formula; symmetry; functional; E_f [eV per atom]; experimental value
monoclinic Na2B8O13 (disodium octaborate); P2_1/c, no. 14; GGA-PBEsol; -2.45; formation enthalpy = -1413.2 kcal/mol, or -2.6645 eV/atom (298 K)
triclinic NbI5 (niobium pentaiodide); P-1, no. 2; GGA-PBEsol; -0.42; NbI5 (phase not stated): formation enthalpy = -268.6 kJ/mol (298 K)
B11 TiAg; P4/nmm; optB88-vdW; -0.08; formation enthalpy = -3.199 kJ/mol (powder, direct synthesis calorimetry)
monoclinic MnB4 (manganese tetraboride); P2_1/c, no. 14; r2SCAN+rVV10; -0.25; -
Sc5Ga3; P63/mcm; PBE0; -0.58; formation enthalpy = -475 kJ/mol (give or take 0.021, by high-temperature direct synthesis calorimetry)
SmBiW2O9; Pnma; GGA-PBEsol; -2.36; -
Pb2MnO4; P-421c; vdW-DF-cx; -1.47; -
cubic Cd4As2Br3; Pa-3, no. 205; HSE06; -0.61; -
tetragonal CeB4 (cerium tetraboride); P4/mbm, no. 127; r2SCAN+D4; -0.68; -
α-strontium metatantalate; -; r2SCAN, corrected for spin-orbit coupling; -3.29; -
TmPt2; Fd-3m; BLYP; -1.13; -
hexagonal Nd3Ga3Ge2O10S3; P-62c, no. 190; LDA; -2.37; -